First-principles data

| Crystal | Space group | Case | Functional | Remark | Result | lab value |
|---|---|---|---|---|---|---|
| cubic HgTe | No. 216 | - | vdW-DF2 | - | C33 32.1 GPa; C44 13.6 GPa; C66 13.6 GPa | C44 20.4 GPa (single crystal, 290 K) |
| GdPt2 | Fd-3m | - | B3LYP | in its own antiferromagnetic order | magnetic moment 0.0 μ_B/atom | saturation moment per atom 2.26 μB |
| tolbachite (CuCl2) | No. 12 | - | RPBE | in its own antiferromagnetic order | magnetic moment 0.0 μ_B/atom | - |
| trigonal Pb5Ge3O11 | No. 143 | - | HSE06+D3 | - | calculated smallest valence-to-conduction band separation at the same k-point 3.49 eV | band gap 3.2 eV (single crystal, approximate) |
| Be2C | Fm-3m | - | LAK | - | incompressibility 210 GPa | - |
| cubic NdB6 | No. 221 | - | rVV10 | - | shear modulus of a randomly oriented polycrystal 109 GPa; effective isotropic Young modulus Y 272 GPa; Poisson's ratio (polycrystalline average) 0.241; C11 456 GPa; C12 33.8 GPa; C13 33.8 GPa | C11 469 GPa (single crystal, 200 K, ultrasonic), C12 73 GPa (single crystal, 200 K, ultrasonic) |
| orthoferrite FeSmO3 | No. 62 | - | RPBE | - | volume 12 Å³/atom | volume 11.63 Å³/atom (diffraction) |
| TlAsS2 | P21/c | - | r²SCAN+rVV10 | - | cohesive energy E_coh 3.22 eV per atom | - |
| rock-salt SrSe | Fm-3m | - | HSE06 | - | E_f -2.3 eV per atom | formation enthalpy -395.8 kJ/mol, or -2.051 eV/atom (powder, 298.15 K, aqueous solution calorimetry) |
| hexagonal Ga3Sc5 | No. 193 | - | rVV10 | - | magnetic moment 0.0 μ_B/atom | - |
| rhombohedral GaF3 | No. 167 | - | RPBE | - | volume 13 Å³/atom | volume 11.77 Å³/atom (293 K, diffraction) |
| alpha-MoSi2 | I4/mmm | - | LDA | - | E_f -0.6 eV per atom | formation enthalpy -132 kJ/mol (298 K, Knudsen effusion) |
| B2 MgY | No. 221 | - | vdW-DF3-opt2 | - | cell length a 3.769 Å | a = 3.796 Å (experiment quoted from Pearson's Handbook) |
| orthorhombic CsSCN | No. 62 | - | HSE06+D3 | - | T_D 143 K | Debye temperature 132 K (from elastic constants, from room-temperature ultrasonic elastic constants) |
| tetragonal Sc2Cu2Sr3O5S2 | No. 139 | geometry optimized with r2SCAN | r²SCAN0 | - | calculated smallest valence-to-conduction band separation at the same k-point 4.16 eV | band gap 3.14 eV (undoped) |
| layered LiVO2 | R-3m | - | vdW-DF3-opt2 | - | E_f -2.4 eV per atom | - |